crystal	symmetry	case	theory	remark	result	experimental value
Ga4N3As	P3m1	+3% uniaxial strain along [1-100], other dimensions held	PET-MAD-S 1.6 (machine-learned potential)	-	lowest optical-branch frequency at the BZ center (negative for an imaginary mode) 67.79 cm⁻¹	-
Lu4Ba3O9	R3	ε_[1-100] = +1.5%, uniaxial	DD-r2SCANH	-	calculated band-gap energy 6.0 eV	unstrained Lu4Ba3O9 (R3): band gap 5.64 eV (powder, diffuse reflectance)
ordered LaAl0.5Ga0.5O3	R-3	-	HSE06	-	calculated band-gap energy 5.9 eV	-
MgCN2	R-3m	-	HSE06	-	average volume per atom 11 A^3/atom	-
ordered PtS1.5Te0.5	P3m1	-1.5% (0001) biaxial strain	rVV10	without LO-TO splitting	highest-frequency Γ mode without LO–TO splitting 311 cm⁻¹	-
Fe2Co	P-3m1	+1.5% biaxial strain in the (0001) plane	PBEsol+DMFT	-	largest lasting magnetic moment of any d shell in the paramagnetic regime 2.323 μ_B; instantaneous d-shell moment (maximum over sites) 2.627 μ_B	-
CdAg2SiS2Te2	Fmm2	-	HSE06	-	maximum phonon frequency at Γ (simulation cell) 469.7 cm⁻¹	-
Al2S2Te	C2/m	-	r2SCAN+D3(BJ)	-	mean Te–neighbor distance (3 nearest neighbors) 2.680 Å	-
Li4CuNBrCl	Imm2	-	PBEsol	-	average volume per atom 16 A^3/atom	-
NbGe2	I4/mmm	-	MACE-MPA-0 (machine-learned potential)	-	elastic tensor component C44 97.36 GPa; Voigt-Reuss-Hill Poisson ratio ν_VRH 0.267; longitudinal wave velocity of the polycrystalline aggregate 5.903 km/s; S-wave velocity of the polycrystalline material 3.327 km/s; θ_D from elastic constants 431.1 K	-
Heusler SnCo2Hf	-	-	RPA@PBEsol	doubtful: it includes the strain energy of another functional's geometry	formation energy per atom -0.4 eV atom⁻¹	-
AuBO2	C2/m	at the lattice parameters of AgBO2	MACE-MPA-0 (machine-learned potential)	-	lowest optical-branch frequency at the BZ center (negative for an imaginary mode) 67.54 cm⁻¹	-
FeRbSe2	C2/c	-0.8% (010) biaxial strain	MACE-MPA-0 (machine-learned potential)	-	average volume per atom 29 A^3/atom	-
Nb3SeO8	C2/m	-	r2SCAN+D3(BJ)	-	formation energy per atom -1.9 eV atom⁻¹	-
VYB4	P6/mmm	-	r²SCAN	-	density of states N(E) averaged over approximately E_F ± 0.2 eV 0.203 states/eV per atom; Drude plasma energy ħω_p averaged over directions 4.026 eV; unscreened plasma energy in the basal plane 4.509 eV; c-axis Drude plasma frequency 2.822 eV; product of resistivity and electron mean free path, averaged over directions 16.82 10⁻¹⁶ Ω m²; ρλ figure of merit for basal-plane transport 13.48 10⁻¹⁶ Ω m²	-
Al2In2N3P	Cm	-	r²SCAN	-	formation energy per atom -0.6 eV atom⁻¹	-